First-principles data

B3LYP run on orthorhombic ZnSiN2 [Pna21] finished: lattice constant a = 5.278 Å, lattice constant b = 6.310 Å, lattice constant c = 5.059 Å [expt.: a = 5.246, b = 6.28, c = 5.022 Å (powder XRD, on the paper's own axes)]
revPBE run on Ba2CuTeO6 [C2/m] (remark: it relaxed far from the starting structure) finished: lattice constant a = 11.056 Å, lattice constant b = 5.750 Å, lattice constant c = 10.281 Å, cell angle β = 104.75 degrees
vdW-DF3-opt2 run on Sr4V2O4(Se2O5)(SeO3)4 [Fdd2] finished: lattice constant a = 12.153 Å, lattice constant b = 25.003 Å, lattice constant c = 12.731 Å [expt.: a = 12.158, b = 25.161 Å (single crystal, 296 K, single-crystal X-ray diffraction, on the paper's own axes)]
r2SCAN+rVV10 run on TlAsSe2 [P21/c] finished: lattice constant a = 6.258 Å, lattice constant b = 23.682 Å, lattice constant c = 12.416 Å, cell angle β = 107.32 degrees
hybrid DFT (HSE06) run on Cu2CoSnS4 [I-42m] finished: lattice constant a = 5.418 Å, lattice constant c = 10.884 Å [expt.: a = 5.4, c = 10.796 Å (stannite, powder XRD)]
BLYP run on wurtz-kesterite Li2ZnSnSe4 finished: lattice constant a = 6.928 Å, lattice constant b = 7.275 Å, lattice constant c = 11.011 Å, cell angle β = 128.93 degrees [expt.: a = 6.685, b = 7.03 Å (single crystal, 296 K, single-crystal X-ray diffraction, on the paper's own axes)]
r2SCAN+D3 run on K2AgVS4 [Fddd] finished: lattice constant a = 5.764 Å, lattice constant b = 12.790 Å, lattice constant c = 21.884 Å [expt.: a = 5.807, b = 12.939, c = 22.296 Å (diffraction, on the paper's own axes)]
r2SCAN+U run on BiMn2O5 [Pbam] finished: lattice constant a = 7.562 Å, lattice constant b = 8.555 Å, lattice constant c = 5.785 Å [expt.: a = 7.54, b = 8.534, c = 5.766 Å (diffraction, on the paper's own axes)]
B3LYP run on CsIO3 [R3m] finished: lattice constant a = 6.783 Å, lattice constant c = 8.507 Å [expt.: a = 6.605, c = 8.087 Å (296 K, diffraction)]
r2SCANh run on defect chalcopyrite ZnIn2Te4 finished: lattice constant a = 6.200 Å, lattice constant c = 12.455 Å [expt.: a = 6.122, c = 12.24 Å (defect chalcopyrite, 298 K)]
B3LYP run on AlB2-type VB2 [P6/mmm] finished: lattice constant a = 2.985 Å, lattice constant c = 3.036 Å [expt.: a = 2.994, c = 3.048 Å (C32, B-rich)]
r2SCAN0 run on alpha-CsCl [Pm-3m] finished: lattice constant a = 4.127 Å [expt.: a = 4.11 Å (CsCl type)]
DFT (PBEsol) run on Dy2O3 [Ia-3] finished: lattice constant a = 10.546 Å [expt.: a = 10.63 Å (D5_3 (bixbyite type))]
r2SCAN+rVV10 run on B2 YRh [Pm-3m] finished: lattice constant a = 3.402 Å [expt.: a = 3.407 Å (diffraction)]
DFT (PBEsol) run on yellow-phase CsSnI3 [Pnma] finished: lattice constant a = 10.375 Å, lattice constant b = 4.685 Å, lattice constant c = 17.557 Å [expt.: a = 10.35, b = 4.763, c = 17.684 Å (300 K, diffraction, on the paper's own axes)]
B3LYP run on RbTi2(PO4)3 [R-3c] finished: lattice constant a = 8.401 Å, lattice constant c = 23.642 Å [expt.: a = 8.35, c = 23.43 Å (rhombohedral)]
rev-vdW-DF2 run on Rb3Ta2AsS11 [Cc] finished: lattice constant a = 14.498 Å, lattice constant b = 12.816 Å, lattice constant c = 9.588 Å, cell angle β = 99.19 degrees
OFR2 run on Ir2S3 [Pbcn] finished: lattice constant a = 8.471 Å, lattice constant b = 6.015 Å, lattice constant c = 6.150 Å
DFT (r2SCAN) run on tetragonal RbH2PO4 finished: lattice constant a = 7.568 Å [expt.: a = 7.607, c = 7.299 Å (neutron diffraction)]
optB86b-vdW run on melilite-type Sr2MgSi2O7 finished: lattice constant a = 8.031 Å, lattice constant c = 5.169 Å [expt.: a = 8.01, c = 5.164 Å (powder X-ray diffraction)]
DFT (r2SCAN) run on alpha-Bi2O2(SeO3) finished: lattice constant a = 11.482 Å, lattice constant b = 16.387 Å, lattice constant c = 5.506 Å [expt.: a = 11.425, b = 16.244, c = 5.487 Å (293 K, diffraction, on the paper's own axes)]
revPBE run on B2 ScAg [Pm-3m] finished: lattice constant a = 3.467 Å [expt.: a = 3.412 Å (CsCl type, 298 K)]
rVV10 run on 1T-PtS2 finished: lattice constant a = 3.629 Å, lattice constant c = 5.013 Å [expt.: a = 3.543, c = 5.039 Å (Cd(OH)2 type, 293 K, X-ray powder diffraction)]
DFT (PBEsol) run on zinc-blende GaAs finished: lattice constant a = 5.661 Å [expt.: a = 5.654 Å (zincblende)]